Calculated properties

r2SCAN+D3(BJ) gives Sb$_{3}$AsSe$_{8}$ (space group Cm) a mean As–neighbor distance (5 nearest neighbors) of 2.690 Å and a mean Sb–neighbor distance (5 nearest neighbors) of 2.814 Å.

WC predicts that a (100) slab of ZnNiPt$_{2}$ (space group I4/mmm) (5.8 Å thick film) has a magnetization M of 0.20 μB per atom.

r2SCAN predicts that a (010) slab of Ag$_{4}$SiSe$_{4}$ (space group Cm) (4.4 Å thick film) has a WF of 5.44 eV.

HISS+SOC predicts that a (100) slab of Ga$_{3}$NiLa (space group I-4m2) (4.2 Å thick film) has a theoretical E$_{gap}$ of 0.00 eV.

MACE-MPA-0 (machine-learned potential) gives AuRuNb (space group Cmcm) a compression modulus of 179 GPa.

r2SCAN+rVV10 predicts that an atomically thin sheet of Bi$_{2}$MgTe$_{4}$ (space group R-3m) (2-layer slab) has an electron effective mass m* of 0.12 mₑ.

SevenNet-0 (machine-learned potential) predicts that Bi$_{2}$NdO$_{4}$I (space group P4/mmm) has an atomic volume of 19.8 Å3/atom. Measurements on it find a volume of 18.84 Å³/atom (diffraction).

r2SCAN gives a substitutional Pd impurity at the Cu site (site 2 of 2) in Cu$_{3}$Pt (space group I4/mmm) (1-in-24 replacement) an a-axis length of 3.720 Å, a cell length c of 7.315 Å, a ⟨d⟩ from the doped site to its 12 NNs of 2.649 Å and a change in cell volume per atom of 0.966 %.

SCAN+rVV10 gives a (001) slab of SnPdS (space group P2$_{1}$3) (9.2 Å thick film) (remark: doubtful: it includes the strain energy of another functional's geometry) a surface energy of 0.86 J m⁻².

PET-OMat-S (machine-learned potential) predicts that a neutral Co vacancy (next to 2 Al, 8 Co and 2 Ni) in Al$_{5}$Ni$_{2}$Co$_{5}$ (space group C2) (36-atom cell, chemical potentials of the pure elements) has an E$_{f}$ of 1.37 eV.

HSE06 predicts that a slab cut parallel to the (010) plane of CuAl (~8 Å thick, indexed on the ordered crystal's axes, outermost Al replaced by Ti) has a WF of 4.56 eV.

MACE-MPA-0 (machine-learned potential) predicts that Fe$_{4}$Mn$_{3}$ (space group R3m) (remark: not the ground state) has a second-order elastic constant C$_{44}$ of 62.04 GPa, a Voigt-Reuss-Hill Poisson ratio ν$_{VRH}$ of 0.272, a longitudinal sound speed in the polycrystalline material of 5.300 km s⁻¹, a polycrystalline transverse sound velocity of 2.966 km s⁻¹ and an elastic Debye temperature θ$_{D}$ of 445.0 K.

r2SCAN predicts that a substitutional As impurity at the O site (site 3 of 3) in ScLi$_{3}$B$_{2}$O$_{6}$ (space group P2$_{1}$/c) (1-in-24 replacement) has an a-axis length of 4.787 Å, a cell length b of 6.059 Å, a cell length c of 9.565 Å, an average distance from the impurity site to its closest neighbour of 1.955 Å and a change in cell volume per atom of 4.813 %.

optB88-vdW gives neutral Nb on the Zr site in Nb$_{2}$ZrN$_{3}$ (space group P-6m2) (48-atom cell, chemical potentials of the pure elements) (remark: doubtful: it includes the strain energy of another functional's geometry) an E$_{f}$ of 1.07 eV.

r2SCAN predicts that a substitutional In impurity at the Ag site in AgPd$_{2}$Se$_{4}$ (space group I4$_{1}$/amd) (1-in-4 replacement) has a substitution energy of -0.68 eV.

r2SCAN gives a slab cut parallel to the (100) plane of Zn$_{2}$Ca$_{2}$Sr (thickness ≈ 9 Å, indices referred to the ordered cell) a density of states within about 0.2 eV of the Fermi energy of 0.827 states/eV per atom.

HSE06 gives a neutral Te vacancy (site 2 of 3) in Mo4Se5Te3 (space group Pm) (24-atom cell, from the pure elements) (remark: doubtful: it includes the strain energy of another functional's geometry) an E$_{f}$ of 2.57 eV.

PBEsol gives a neutral As vacancy in BeSrAsH (space group P3m1) (36 atoms per supercell) a theoretical width of the largest electronic gap close to E$_{F}$ of 0.985 eV and a theoretical HOMO-LUMO energy gap ΔE$_{HL}$ of 0.000 eV.

rMS-RPBEl gives a (010) slab of InCuSrSe$_{3}$ (space group P2$_{1}$/m) (10.1 Å thick film) a theoretical minimum vertical band gap of 1.226 eV.

r2SCAN+rVV10 predicts that the (11-20) surface of Ga2PSb (space group P3m1) (6.1 Å film) has an E$_{vac}$ − E$_{CBM}$ of 4.54 eV.

BEEF-vdW predicts that a (001) slab of AgBS$_{2}$ (space group C2/c) (11.6 Å thick film) (remark: doubtful: it includes the strain energy of another functional's geometry) has a surface energy of 0.29 J m⁻².

PBEsol gives Sr substituting for Ba in Ba2AuSb (space group P4/mmm) (25% Sr) a density of states within about 0.4 eV of the Fermi energy of 0.384 states/eV per atom.

HSE06 predicts that a slab cut parallel to the (100) plane of Al$_{8}$W$_{3}$ (approximately 13 Å in thickness, {320}-oriented in the parent tetragonal frame, cobalt in place of the outermost aluminum) has a magnetization M of 0.12 μB per atom.

r2SCAN+SOC predicts that neutral interstitial N in B$_{3}$N$_{2}$As (space group P3m1) (48-atom cell, chemical potentials of the pure elements) (remark: doubtful: it includes the strain energy of another functional's geometry) has an E$_{f}$ of 1.94 eV.